Formula & Space group & Case & Theory & Result & lab value \\
\hline
Nb4Sn2C3 & P-3m1 & - & a learned potential, which relaxed it where DFT didn't & V (MLIP-relaxed) 14.34 Å³ per atom; formation energy from geometry optimization with a machine learning interatomic potential alone -0.537 eV/atom; MLIP E$_{hull}$ (MLIP-relaxed structure) 36 meV per atom & - \\
Sr4Cu3MnO9 & Pm-3n & - & r2SCAN & net spin moment 0.00 μ_B/atom & - \\
LuRu$_{3}$Be$_{2}$ & P6/mmm & - & r2SCAN & density 9.64 g/cm3; atomization energy per atom 5.34 eV/atom; density of states at the Fermi level 0.66 per eV per atom & - \\
LaCuTc$_{2}$O$_{6}$ & R32 & - & r2SCAN+rVV10 & net spin moment 0.00 μ_B/atom & - \\
CsV$_{3}$O$_{8}$ & Cm & spin-paired calculation & r2SCAN & density 3.30 g/cm3; atomization energy per atom 5.61 eV/atom & - \\
NaBe$_{2}$(BO$_{3}$)F$_{2}$ & P2$_{1}$ & - & HSE06 & calculated bandgap 8.11 eV & - \\
MnV(BO$_{3}$)$_{2}$ & R$\bar{3}$ & - & r2SCAN+U & heat of formation -2.50 eV/atom & - \\
LuNiO3 & Pnma & - & r2SCAN+rVV10 & density 9.26 g/cm3; formation energy with respect to competing phases -41 meV per atom; atomization energy per atom 6.18 eV/atom & - \\
C14 HfFe$_{2}$ & - & double counting: fixed, kelvin: 600 & PBEsol+DMFT at 600 K with a fixed double counting & magnetic-ion character at the poorer band edge in DMFT, set to 0 if gapless or if a wide band determines the gap 0.0 % & - \\
UO2Cl & Cmmm & - & r2SCAN+rVV10 & average volume per atom 23.2 Å³ per atom & - \\
YSnF$_{7}$ & P2$_{1}$ & - & r2SCAN & average volume per atom 15.0 Å³ per atom & volume 14.43 Å³/atom (293 K, diffraction) \\
Ta$_{2}$Fe$_{3}$Co & P6$_{3}$/mmc & - & PBE & heat of formation -0.23 eV/atom & - \\
SrIF & P4/nmm & - & PBE & calculated bandgap 4.31 eV & - \\
double perovskite Ca$_{2}$MnReO$_{6}$ & - & - & r2SCAN+rVV10 & calculated direct gap E$_{g}$^dir 0.32 eV & - \\
Mn$_{2}$Rh$_{2}$B & P4/mmm & - & r2SCAN & heat of formation -0.05 eV/atom & - \\
Mn$_{4}$FeCo$_{2}$ & I4/mmm & - & r2SCAN & net spin moment 0.00 μ_B/atom & - \\